Calculated properties

formula	symmetry	system	functional	remark	result	experiment
TiAs<sub>2</sub>O<sub>6</sub>F<sub>2</sub>	P-3	-	SevenNet-0+D3(BJ) (machine-learned potential)	-	volume per atom 14.4 Å³ per atom	-
Zn<sub>2</sub>Mg<sub>2</sub>Na<sub>4</sub>Sb<sub>3</sub>As	Fmm2	-	DFT (r2SCAN)	doubtful	conduction-band effective mass 0.11 m_0	-
Zr<sub>2</sub>HfCN<sub>2</sub>	I4mm	-	PET-OMAD-S (machine-learned potential)	-	lowest zone-center optical phonon frequency (negative if imaginary) 140.0 1/cm	-
Cu<sub>2</sub>BaAs<sub>2</sub>	P4/nmm	+2.4% shear, axes [001] and [100]	PET-OMAD-S (machine-learned potential)	-	elastic strain energy 1.702 meV per atom; σ<sub>shear</sub> 1.216 GPa	-
CoSb2-type IrN<sub>2</sub>	-	(010) biaxial strain, ε = +2.4%	hybrid DFT (HSE06)	-	computed minimum direct band gap 1.628 eV; elastic strain energy 30.38 meV per atom; average in-plane normal stress (+ tensile, − compressive) 21.43 GPa	-
Ga<sub>7</sub>P<sub>2</sub>As<sub>3</sub>Sb<sub>2</sub>	R3m	-	GFN1-xTB (tight binding)	-	bulk modulus K 59 GPa	-
Ba3Zr2SnO9	P-3m1	-	PET-OMAD-S (machine-learned potential)	-	C<sub>44</sub> 95.88 GPa; ν (Hill average) 0.252; polycrystalline longitudinal elastic wave velocity v<sub>l</sub> 6.436 km/s; aggregate shear-wave velocity V<sub>S</sub> 3.709 km/s; θ<sub>D</sub>^el 503.8 K	-
TiAlN2	I41/amd	-	SG4	-	volume per atom 8.9 Å³ per atom	-
CoNb<sub>2</sub>Ta<sub>2</sub>	I4/mmm	-	r²SCAN+rVV10	-	computed band-gap energy 0.00 eV	-
Ga<sub>2</sub>AsBi	I-42d	-	DFT (PBEsol)	-	volume per atom 26.8 Å³ per atom	-
PtCuF<sub>6</sub>	R-3	uniaxial ε_[0001] = +2%, ε<sub>⊥</sub> = 0	MS1	-	electronic density of states near the Fermi level (within about 0.2 eV) 0.608 states/eV per atom; degree of spin polarisation around E<sub>F</sub> -100 %; largest local spin magnetic moment μ<sub>spin</sub> 0.809 μ_B	-
MoBaSe<sub>4</sub>	I4<sub>1</sub>/a	-	DFT (PBEsol)	-	formation enthalpy -0.77 eV per atom	-
IrRu<sub>2</sub>Sc<sub>3</sub>	P4/mmm	-	DFT-LDA	-	electronic density of states near the Fermi level (within about 0.2 eV) 0.562 states/eV per atom	-
ZnMnLa<sub>6</sub>N<sub>2</sub>	I4/mmm	(110) biaxial strain, ε = -1.2%	PBEsol+DMFT	-	largest long-lived d-shell local moment in the paramagnetic state 3.655 μ_B; largest unscreened (instantaneous) d-shell local moment 3.766 μ_B	-
Zn<sub>5</sub>Mg<sub>2</sub>Se<sub>7</sub>	R3m	-	CAM-B3LYP	-	computed band-gap energy 5.12 eV	-
Pt<sub>2</sub>SOTe<sub>2</sub>	Cm	-	r²SCAN+rVV10	-	volume per atom 18.7 Å³ per atom	-
MnCo2Zn4	R-3m	-	DFT (r2SCAN)	-	volume per atom 12.9 Å³ per atom	-
AlNb<sub>3</sub>C<sub>2</sub>N<sub>2</sub>	P3m1	-	DFT (r2SCAN)	-	electronic density of states near the Fermi level (within about 0.2 eV) 0.481 states/eV per atom	-
ZnCuSr<sub>2</sub>O<sub>4</sub>	P4/mmm	+2% biaxial strain in (001), no Poisson relaxation	DFT (PBEsol)	-	lowest zone-center optical phonon frequency (negative if imaginary) -29.93 1/cm	-
gamma-TiAl	P4/mmm	-	RPA@r²SCAN	-	formation enthalpy -0.41 eV per atom	formation enthalpy -72.7 kJ/mol
L12 AlCu<sub>3</sub>	Pm-3m	-	DFT (r2SCAN)	-	formation enthalpy -0.19 eV per atom	AlCu3 (phase not stated): formation enthalpy -16.8 kcal/mol (298 K)
Al<sub>3</sub>InN<sub>2</sub>P<sub>2</sub>	P3m1	-	MS0	-	computed minimum direct band gap 0.150 eV	-
AgLiSO<sub>4</sub>	I-4	-	DFT (PBEsol)	-	n<sub>avg</sub> (long-wavelength limit, mean over directions) 1.634; signed birefringence (n<sub>ε</sub> − n<sub>ω</sub>) 0.018	-
TaHf<sub>3</sub>C<sub>2</sub>N<sub>2</sub>	P4/mmm	with the lattice vectors of Hf<sub>3</sub>ZrC<sub>2</sub>N<sub>2</sub>	DFT (PBEsol)	-	phonon-limited in-plane resistivity ρ<sub>ab</sub> at 300 K 26.42 uOhm cm; phonon-limited electrical resistivity ρ<sub>c</sub> at 300 K 24.84 uOhm cm; electron-phonon coupling parameter 0.858; mean free path of electrons at 300 K 4.239 nm	-